{"formula": "HfVSe2Te2", "sg": "P3m1", "xc": "r2SCAN+D3(BJ)", "enthalpy of formation [eV/atom]": -0.92}
{"formula": "Sr2Ni2SiGe5", "sg": "Amm2", "xc": "r2SCAN", "D(E) averaged from about 0.2 eV below to about 0.2 eV above EF [states/eV per atom]": 0.362}
{"formula": "Hg3ZnSe3Te", "sg": "Pmm2", "xc": "MACE-MPA-0 (machine-learned potential)", "remark": "without LO-TO splitting", "highest optical phonon frequency at Γ [cm-1]": 179}
{"formula": "kullerudite (nickel diselenide)", "xc": "r2SCAN", "unit-cell edge length a [angstrom]": 4.891, "unit-cell parameter b [angstrom]": 6.002, "cell length c [angstrom]": 3.651, "density ρ [g/cc]": 6.712, "mean nearest-neighbor separation [angstrom]": 2.439, "measured": "a = 4.89, b = 5.96, c = 3.67 Å (X-ray powder diffraction, on the paper's own axes), density = 6.73 g/cm³ (marcasite, from X-ray cell)"}